{"compound": "Hf2NbN3", "space_group": "I4/mmm, no. 139", "system": "under uniaxial strain of +1.2% in the [001] direction", "method": "PBEsol", "theoretical VBM–CBM gap [eV]": 0.00}
{"compound": "BaSnO2", "space_group": "P4mm", "method": "HSEsol", "theoretical VBM–CBM gap [eV]": 1.42}
{"compound": "LuCo3B2", "space_group": "P6/mmm, no. 191", "system": "using the ScCo3B2 cell parameters", "method": "LAK", "magnetic moment per atom [μ_B/atom]": 0.19}
{"compound": "MgVPBr", "space_group": "P4/mmm, no. 123", "method": "PET-OMat-S (machine-learned potential)", "G_VRH [GPa]": 36.17, "Hill-averaged Young's modulus [GPa]": 90.13}
{"compound": "Na2MnF6", "space_group": "Fm-3m", "method": "PBE0", "maximum local spin moment [Bohr magnetons]": 2.872}
{"compound": "Y2Sc3N5", "space_group": "R-3m, no. 166", "system": "biaxial ε∥ = -2.25%, (10-10) plane", "method": "SevenNet-l3i5 (machine-learned potential)", "strain-induced change in total energy [meV atom⁻¹]": 15.93, "average in-plane normal stress (+ tensile, − compressive) [GPa]": -9.132}
{"compound": "VMoS2Se2", "space_group": "P-6m2, no. 187", "system": "using the WMoS2Se2 cell parameters", "method": "LDA", "magnetic moment per atom [μ_B/atom]": 0.07}
{"compound": "Dy3NiSi2", "space_group": "Pnma", "method": "PBE", "ΔEf [eV per atom]": -0.74}
{"compound": "Pt", "space_group": "Fm-3m", "method": "PET-MAD-S 1.6 (machine-learned potential)", "G_VRH [GPa]": 29.00, "Hill-averaged Young's modulus [GPa]": 83.25, "C11 [GPa]": 242.2, "C12 [GPa]": 201.1, "C44 [GPa]": 36.51, "ν (Hill average)": 0.435, "experimental value": "shear modulus = 63 GPa, Young's modulus = 170 GPa (fcc), C11 = 347 GPa (cubic, single crystal, 298 K), C12 = 251 GPa (cubic, single crystal, 298 K), C44 = 76.5 GPa (fcc), Poisson's ratio = 0.39 (298 K)"}
{"compound": "Rb3FeF6", "space_group": "I4/mmm, no. 139", "method": "PBEsol", "length of lattice vector a [Å]": 6.432, "cell length c [Å]": 9.409, "mass per unit volume [g/cm3]": 3.637, "nearest-neighbor distance averaged over all atoms [Å]": 2.167}
{"compound": "Au3Cu3Sn2", "space_group": "Amm2, no. 38", "method": "PBE", "D(E) averaged from about 0.2 eV below to about 0.2 eV above EF [states/eV per atom]": 0.265}
{"compound": "PbSi3CGe3", "space_group": "Pmm2, no. 25", "method": "GFN1-xTB (tight binding)", "remark": "doubtful: so small a gap may close between the k-points", "theoretical VBM–CBM gap [eV]": 0.09}
{"compound": "LaZnPO", "space_group": "P4/nmm", "system": "+1% biaxial strain in the (100) plane", "method": "PW91", "remark": "without LO-TO splitting", "ω_max(Γ) [cm-1]": 455}
{"compound": "MgZr2O5", "space_group": "Cmcm, no. 63", "system": "biaxial ε∥ = +1.5%, (001) plane", "method": "PBE", "effective mass of electrons [m0]": 1.69}
{"compound": "alpha-Al2S3", "space_group": "P61", "system": "-1% biaxial strain in the (0001) plane", "method": "PBE", "volume [Å³/atom]": 21.7}
{"compound": "L12 TaIr3", "method": "PBEsol", "volume [Å³/atom]": 14.7, "experimental value": "volume = 14.67 Å³/atom (diffraction)"}
{"compound": "inverse perovskite La3InN", "system": "biaxial ε∥ = -2%, (001) plane", "method": "r2SCAN", "volume [Å³/atom]": 26.4, "experimental value": "unstrained La3InN (Pm-3m): volume = 26.96 Å³/atom (diffraction)"}
{"compound": "Pb2ZrTiO6", "space_group": "R3m, no. 160", "system": "biaxial ε∥ = +0.8%, (0001) plane", "method": "PBEsol", "theoretical minimum direct band gap [eV]": 2.663}
{"compound": "InGa3Al2P6", "space_group": "P-4m2, no. 115", "system": "biaxial ε∥ = -1%, (110) plane", "method": "GFN1-xTB (tight binding)", "strain-induced change in total energy [meV atom⁻¹]": 1.458, "average in-plane normal stress (+ tensile, − compressive) [GPa]": -1.061}
{"compound": "Eu2Re15Ge2", "space_group": "R-3m", "method": "PBE+U", "maximum local spin moment [Bohr magnetons]": 6.610}
{"compound": "cubic BaFeO3", "space_group": "Pm-3m", "method": "WC+SOC", "D(E) averaged from about 0.2 eV below to about 0.2 eV above EF [states/eV per atom]": 0.230, "maximum local spin moment [Bohr magnetons]": 2.739}
{"compound": "Ga2AlP3", "space_group": "P3m1, no. 156", "system": "using the Ga2AlAs3 cell parameters", "method": "PBE0@PBE", "theoretical minimum direct band gap [eV]": 2.259}
{"compound": "TiGe", "space_group": "F-43m, no. 216", "method": "HSEsol", "theoretical minimum direct band gap [eV]": 0.636}
{"compound": "CoVO4", "space_group": "Cmmm, no. 65", "method": "PBE", "remark": "doubtful: it includes the strain energy of another functional's geometry", "ΔEf [eV per atom]": -1.68}
{"compound": "Al3As2Sb", "space_group": "I-4m2, no. 119", "system": "under uniaxial strain of +0.75% in the [001] direction", "method": "PBE+D3(BJ)", "remark": "doubtful", "effective mass of electrons [m0]": 0.13}
{"compound": "Nb3VC3Si", "space_group": "P3m1, no. 156", "method": "PBEsol", "D(E) averaged from about 0.4 eV below to about 0.4 eV above EF [states/eV per atom]": 0.501}
{"compound": "Ge3Si3N8", "space_group": "C2, no. 5", "system": "biaxial ε∥ = +1.6%, (001) plane", "method": "PBEsol", "remark": "doubtful", "directional harmonic mean hole mass ⟨1/mh*⟩⁻¹ [m0]": 1.422}
{"compound": "WS2", "system": "ultrathin sheet, in-plane εxx = εyy = +1%", "method": "PBE", "remark": "without LO-TO splitting", "ω_max(Γ) [cm-1]": 422}
{"compound": "CaCd2S3", "space_group": "Cmmm, no. 65", "method": "PET-MAD-S 1.6 (machine-learned potential)", "remark": "without LO-TO splitting", "ω_max(Γ) [cm-1]": 321}
{"compound": "SnMgSeTe", "space_group": "P3m1", "method": "PBE", "effective mass of electrons [m0]": 0.22}
{"compound": "B2 ZrRu", "space_group": "Pm-3m, no. 221", "system": "pressure: 5 GPa", "method": "PBEsol", "length of lattice vector a [Å]": 3.207, "mass per unit volume [g/cm3]": 9.683, "nearest-neighbor distance averaged over all atoms [Å]": 2.777, "d_min(Ru–first shell) [Å]": 2.777, "distance from ruthenium to the furthest atom in its first coordination sphere [Å]": 2.777, "ΔV/V0 [%]": -2.349, "experimental value": "ZrRu (CsCl type, Pm-3m) at ambient pressure: a = 3.25 Å"}
{"compound": "Cs2MnF6", "space_group": "Fm-3m", "method": "PBEsol", "remark": "doubtful", "directional harmonic mean hole mass ⟨1/mh*⟩⁻¹ [m0]": 6.753}